Computed values

rhombohedral ordered Ga0.5In1.5O3 in R-3 | PBE | shear modulus (VRH average): 59.98 GPa | VRH Young's modulus: 154.8 GPa | C11: 258.3 GPa | C12: 113.2 GPa | C13: 63.64 GPa
monoclinic ordered Ga0.5Al0.5As in Cm, -1.6% biaxial strain in the (100) plane | GFN1-xTB (tight binding) | E_strained − E_unstrained: 5.052 meV atom⁻¹ | direction-averaged in-plane stress σip (positive for tension): -2.283 GPa
cubic platinum (Pt) in Fm-3m, -1% biaxial strain in the (001) plane | PBEsol | calculated band gap: 0.00 eV; vs measured: unstrained Pt (Fm-3m): band gap 0 eV (a metal, no gap)
hexagonal AlB7N8 in P-6m2, at 1.5 GPa | optB88-vdW | average electron effective mass: 0.60 m0
tetragonal Rb2ScAgCl6 in P4/mmm, +2% uniaxial strain along [110] | PBEsol | average volume per atom: 27.5 A^3/atom
rhombohedral CdMgSn2O6 in R3 | MACE-MPA-0 (machine-learned potential) | average volume per atom: 12.5 A^3/atom
trigonal molybdenum sulfide selenide (MoSeS) in P-3m1, +1.6% biaxial strain in the (0001) plane | PET-OMat-S+D3(BJ) (machine-learned potential) | E_strained − E_unstrained: 7.058 meV atom⁻¹ | direction-averaged in-plane stress σip (positive for tension): 3.681 GPa
orthorhombic Co2PtNi in Cmmm | LDA | electronic density of states near the Fermi level (within about 0.2 eV): 1.223 states/eV per atom | average Fermi velocity: 2.983 10⁵ m/s | spin polarisation of the electronic states near the Fermi level: -67.70 % | maximum local spin moment: 1.688 μB
rocksalt lanthanum antimonide | RPBE | electronic density of states near the Fermi level (within about 0.2 eV): 0.116 states/eV per atom
rhombohedral LaLuB6C6 in R3m | PBEsol | calculated density: 5.570 g/cm^3 | mean distance to the closest neighbouring atom: 1.661 Å | unit-cell parameter a: 6.099 Å | ⟨d⟩ from the Lu site to its 6 NNs: 2.531 Å
trigonal ordered Ga0.5Al0.5P in P3m1 | PBE | average volume per atom: 20.9 A^3/atom
Ti4Cr3N7 in C2/m | SevenNet-l3i5 (machine-learned potential) | frequency of the lowest Γ-point optical mode (negative values denote imaginary frequencies): 75.54 cm⁻¹
CdCl2-type nickel chloride, at 3 GPa | PBE+D3(BJ) | volume change: -8.001 %
3C-germanium carbide, -2.25% biaxial strain in the (110) plane | PBEsol | mh* (harmonic average over directions): 0.360 m0 | E_strained − E_unstrained: 18.18 meV atom⁻¹ | direction-averaged in-plane stress σip (positive for tension): -11.11 GPa
tetragonal AlHf2NbO8 in I-4 | r2SCAN (remark: doubtful) | mh* (harmonic average over directions): 2.248 m0
Zr3SSe2Te3, sheet | rev-vdW-DF2 (remark: doubtful) | electronic density of states near the Fermi level (within about 0.2 eV): 0.237 states/eV per atom
Zn5SSe3Te in Imm2, +1.6% biaxial strain in the (001) plane | PBE | longest Se–X distance (X = first-shell neighbor): 2.505 Å | perpendicular strain ε⊥ along the (001) normal: -1.835 %
ZB indium phosphide, +1.5% uniaxial strain along [110], other dimensions held | RPBE | mh* (harmonic average over directions): 0.114 m0; vs measured: unstrained InP (F-43m): hole mass 0.56 m_e (300 K)
monoclinic Si5C3 in Pm, +2% uniaxial strain along [100], other dimensions held | AM05 | electronic density of states near the Fermi level (within about 0.2 eV): 0.141 states/eV per atom
Ba3Si2 in P43212 | PBE+D3(BJ) | elastic-constant Debye temperature TD: 198.8 K
Sn3GeO8 in Immm, +0.5% biaxial strain in the (100) plane | vdW-DF-C09 | mh* (harmonic average over directions): 1.405 m0
monoclinic HgZn3S3Te in Cm | r2SCAN | average volume per atom: 23.1 A^3/atom
rocksalt cesium chloride in Fm-3m, +2% biaxial strain in the (001) plane | PBEsol | static dielectric constant κ: 6.6; vs measured: unstrained CsCl (Pm-3m): static permittivity 7.2 (table mostly at 300 K)
monoclinic HfSnS2Se2 in Pm | LDA (remark: doubtful: it includes the strain energy of another functional's geometry) | formation energy per atom: -0.90 eV/atom